First-principles data

Within rev-vdW-DF2, HfPtS<sub>4</sub> [P2/m, no. 10] is found to have a mean atomic volume of 20 Å^3/atom. In<sub>2</sub>TeS [Ima2, no. 46] (at 2 GPa) was studied in r²SCAN, where its mean atomic volume equals 28 Å^3/atom. In<sub>2</sub>AlAs<sub>2</sub>Sb [Imm2, no. 44] was studied in PET-OMAD-S (machine-learned potential), where its mean atomic volume equals 28 Å^3/atom. PtNi<sub>3</sub>Ga<sub>4</sub> [R3, no. 146] (+0.5% biaxial strain in the (0001) plane) was studied in PET-MAD-S 1.6 (machine-learned potential), where its mean atomic volume equals 13 Å^3/atom. Mg<sub>2</sub>SSe [P3m1, no. 156] was studied in PBEsol, where its mean atomic volume equals 25 Å^3/atom. AuAg<sub>9</sub>InSn [P4mm, no. 99] (+1% uniaxial strain along [001]) was studied in PBEsol, where its mean atomic volume equals 18 Å^3/atom. Ga<sub>4</sub>P<sub>2</sub>AsSb [Amm2, no. 38] was studied in r²SCAN, where its mean atomic volume equals 23 Å^3/atom. AgCrTiS4 [P2/m] was studied in PET-OMat-S (machine-learned potential), where its mean atomic volume equals 19 Å^3/atom. Within PBE+D3(BJ), W<sub>3</sub>MoTeSe<sub>7</sub> [Pm, no. 6] is found to have a mean atomic volume of 21 Å^3/atom. Hg<sub>2</sub>SeTe [R-3m, no. 166] was studied in PBE, where its mean atomic volume equals 27 Å^3/atom. MgCdZnO<sub>3</sub> [P3m1, no. 156] was studied in r²SCAN, where its mean atomic volume equals 13 Å^3/atom. B2 ScPt [Pm-3m] was studied in PET-OMat-S (machine-learned potential), where its mean atomic volume equals 18 Å^3/atom. Experiment gives ScPt (Pm-3m) a volume of 17.48 Å³/atom (diffraction).